Simulation summary

Compound & Space group & experiment & Theory & Calculated E$_g$ [eV] \\
\hline
MnTaNbO$_6$ (manganese tantalum niobium oxide) & No. 18 & - & HSE06 & 3.82 \\
B31AsN32 & Imm2 & - & DD-RSH-CAM with spin-orbit coupling & 2.11 \\
Cu$_2$CdSiSe$_3$S & No. 8 & - & HSE06+D3 & 1.85 \\
AlAsO$_3$ & No. 62 & - & rev-vdW-DF2 & 3.50 \\
Ga$_{28}$Al$_3$AsO$_{48}$ & No. 1 & - & r²SCANh & 2.64 \\
Al$_5$C$_3$N & No. 186 & Al5C3N (alloy, P63/mmc): band gap 2.2 eV & r²SCANh & 1.70 \\
orthorhombic LiMgN & - & LiMgN (alloy, Fm-3m): band gap 3.3 eV & DD-RSH-CAM & 4.27 \\
Sr$_2$WO$_5$ (strontium tungsten oxide) & No. 62 & Sr2WO5 (Pna21): band gap 4.0 eV (powder, UV-vis diffuse reflectance) & HSE06 & 4.44 \\